DFT results

At the HSEsol level, orthorhombic Mo2Pd2GeSi (No. 26) shows a calculated band-gap energy of 0.00 eV. As measured, unstrained K2TeI6 (P21/c) has an optical gap of 1.38 eV (optical). According to DD-RSH-CAM, tetragonal K2TeI6 (No. 87) (in the K2TeAt6 lattice) has a calculated band-gap energy of 2.89 eV. At the BEEF-vdW level, rhombohedral Mn12Si5 (No. 155) shows a calculated band-gap energy of 0.00 eV. According to HSE06 hybrid DFT, Mg4SnSiO8 (P3m1) (+2% uniaxial strain along [1-100], other dimensions held) has a calculated band-gap energy of 4.71 eV. According to LAK, tetragonal In4AsSb3 (No. 121) has a calculated band-gap energy of 0.00 eV. According to r2SCAN meta-GGA, cubic CrCu2Pd (No. 225) (remark: not the ground state) has a calculated band-gap energy of 0.00 eV. At the PBEsol+SOC level, trigonal Li2MoF6 (No. 149) shows a calculated band-gap energy of 0.00 eV. According to HSE06+D3(BJ), C2As2F12N2Te4 (P21/c) (at 3 GPa) has a calculated band-gap energy of 1.97 eV. Experimentally, LaAlO3 (R-3c) has a band gap of 5.6 eV (single crystal, optical measurement). According to RS-DDH, cubic LaAlO3 (Pm-3m) has a calculated band-gap energy of 5.27 eV. According to MS-PBEl, orthorhombic VRhCoIr (No. 47) has a calculated band-gap energy of 0.00 eV. According to optPBE-vdW, rhombohedral Sr8AuN4 (No. 166) has a calculated band-gap energy of 0.00 eV. At the HSE06 hybrid DFT level, monoclinic NaS8 (No. 8) (1.5 GPa) shows a calculated band-gap energy of 0.00 eV. According to HSE06 hybrid DFT, TaZrSe2 (P63/mmc) has a calculated band-gap energy of 0.00 eV. In experiments on Sr2Ta2O7 (Cmcm), the band gap is 4.5 eV. At the r2SCAN meta-GGA level, orthorhombic Sr2Ta2O7 (No. 63) shows a calculated band-gap energy of 3.42 eV. Experimentally, CaAl2S4 (Fddd) has an optical gap of 4.83 eV (at 13 K, by optical absorption, on a single crystal). According to DFT-LDA, tetragonal CaAl2S4 (No. 97) (+1.6% axial strain along [100] at fixed cross-section) has a calculated band-gap energy of 3.25 eV. According to HSE06 hybrid DFT, Pb3Si2C3 (Fmm2) has a calculated band-gap energy of 0.00 eV. At the vdW-DF2 level, monoclinic Y4Ag4Se3STe4 (No. 6) (+1.8% [001]/[010] shear strain) shows a calculated band-gap energy of 1.51 eV. According to DSH, orthorhombic Ba2ZnO3 (No. 71) (under uniaxial strain of +1% in the [100] direction) has a calculated band-gap energy of 3.20 eV. According to r2SCAN meta-GGA, cubic MgCo2 (No. 227) (parallel magnetic moments) has a calculated band-gap energy of 0.00 eV. At the mBEEF level, rorisite (CaFCl) (+1.2% isotropic strain within the (001) plane) shows a calculated band-gap energy of 6.71 eV. According to DFT-LDA, orthorhombic KNa2AsO4 (No. 23) (in the KAg2AsO4 lattice) has a calculated band-gap energy of 3.35 eV. According to HSE06 hybrid DFT, tetragonal MgCdY6Sn4 (No. 123) has a calculated band-gap energy of 0.00 eV. According to r²SCAN+SOC, tetragonal HfZr4Zn5 (No. 123) (under uniaxial strain of -1.6% in the [100] direction) has a calculated band-gap energy of 0.00 eV. At the GGA-PBEsol level, orthorhombic NaC (No. 71) shows a calculated band-gap energy of 3.35 eV. At the DSH level, rhombohedral NaCl3 (No. 166) (under uniaxial strain of -1% in the [1-100] direction) shows a calculated band-gap energy of 5.34 eV. According to DD-RSH-CAM, orthorhombic CdZnTe2 (No. 31) has a calculated band-gap energy of 1.83 eV. At the HSE06 hybrid DFT level, orthorhombic SrPb2Te3 (No. 71) (in the SrSn2Te3 lattice) shows a calculated band-gap energy of 1.64 eV. According to HSE06 hybrid DFT, Ag3Ga2BiSe6 (C2/m) (remark: doubtful) has a calculated band-gap energy of 0.27 eV. At the HSE06 hybrid DFT level, orthorhombic Ba2PtCuAl4 (No. 38) shows a calculated band-gap energy of 0.00 eV. At the GGA-PBEsol level, tetragonal LuFeGa5 (No. 123) shows a calculated band-gap energy of 0.00 eV. According to revTPSS, orthorhombic FeRu3Al12 (No. 38) (-2.25% isotropic strain within the (001) plane) has a calculated band-gap energy of 0.00 eV. At the r2SCAN meta-GGA level, monoclinic Hf4ZrTiN4O6 (No. 8) (6 GPa) shows a calculated band-gap energy of 2.60 eV.